Calculated properties

GLLB-SC predicts that Ga2AlP2Sb [Imm2] (-0.75% biaxial strain in the (001) plane) has a theoretical smallest direct gap of 1.463 eV.
HSEsol predicts that GeC₇ [P-43m] (+0.5% biaxial strain parallel to (001)) has a theoretical smallest direct gap of 3.294 eV.
r2SCAN0 gives SbGaS₂Te [Imm2] a theoretical smallest direct gap of 1.070 eV.
rev-vdW-DF2 predicts that InGaPAs [P-4m2] (-1.2% biaxial strain parallel to (110)) (remark: doubtful: the gap is so narrow that the bands may be crossed or inverted) has a theoretical smallest direct gap of 0.085 eV.
HSE06@PBE predicts that GaAlAs₂ [P3m1] ((0001) biaxial strain, ε∥ = +2%, ε⊥ = 0) has a theoretical smallest direct gap of 1.121 eV.
When TiO2 (anatase, I41/amd) is measured, the smallest direct gap is 3.98 eV (experiment quoted from earlier work). revPBE gives TiO₂ [P3₁21] a theoretical smallest direct gap of 3.448 eV.
PBE+D3 predicts that AlB5N6 [Amm2] has a theoretical smallest direct gap of 3.060 eV.
DFT-HSE06 gives a sheet of WS2 (-2% biaxial strain in its plane) a theoretical smallest direct gap of 2.587 eV.